DFT results

Mg5V3O8 (space group Amm2, orthorhombic); r2SCAN+U; magnetic moment: 0.0 Bohr magnetons per atom
HfTa3Mn3Fe4Zn (space group P3m1); r2SCAN (remark: the magnetic order is undecided); magnetic moment: 0.7 Bohr magnetons per atom
Ta2Ir6C (space group Fm-3m); r2SCAN; atomic volume: 14 Å^3/atom
CaPt3P2F2 (space group Pc, monoclinic); r2SCAN; formation energy per atom: -1.6 eV/atom
ZrTi2O5 (space group C2/c, monoclinic); r2SCAN+U; atomic volume: 12 Å^3/atom
Zn2ZrS4 (space group Pnnm); r2SCAN+rVV10; magnetic moment: 0.0 Bohr magnetons per atom
AgAlTe2 (silver aluminum telluride) (space group I-42d, tetragonal); r2SCAN+rVV10; magnetic moment: 0.0 Bohr magnetons per atom
ReCoB (space group Pnma), (011) surface, no spin; r2SCAN; surface energy: 3.4 J/m^2
Hf3O5 (space group P21, monoclinic); r2SCAN; magnetic moment: 0.0 Bohr magnetons per atom
ZrTi2Ni3As (space group Pmmn, orthorhombic); r2SCAN; formation energy per atom: -0.7 eV/atom
Cr2IrSe5 (space group P21/m, monoclinic); PET-OMat, harmonic, on a structure that the potential relaxed and DFT didn't; MLIP-predicted lowest ω_opt(Γ) (< 0 if imaginary): 12 cm^-1; highest Γ-point phonon frequency without LO-TO splitting (machine-learning potential): 276 cm^-1; lowest vibrational wavenumber among modes that double the unit cell (machine-learned force field, negative when imaginary): 5 cm^-1; wavenumber of the largest imaginary mode from a machine-learned force field (written as negative, 0 if absent): 0 cm^-1; maximum phonon frequency (machine-learning potential): 276 cm^-1; average vibrational frequency calculated with a machine-learned force field: 165 cm^-1
SiF4 (silicon tetrafluoride) (space group I-43m, cubic); r2SCAN+D4; atomic volume: 15 Å^3/atom; vs measured: volume 15.83 Å³/atom (diffraction)
ordered Hf0.5Zr0.5SnO3 (space group P21/c, monoclinic); r2SCAN+rVV10; formation energy per atom: -2.9 eV/atom
BiMoSbSe5 (space group P1, triclinic); r2SCAN+rVV10; computed smallest valence-to-conduction band separation at the same k-point: 0.67 eV
MgCoTe3 (space group P21); r2SCAN+rVV10; atomic volume: 26 Å^3/atom
Ca5P3 (space group C2/m, monoclinic); r2SCANh; computed smallest valence-to-conduction band separation at the same k-point: 1.01 eV; calculated density: 2.42 g/cc; formation energy ΔE_cp relative to the most competing phases: -18 meV per atom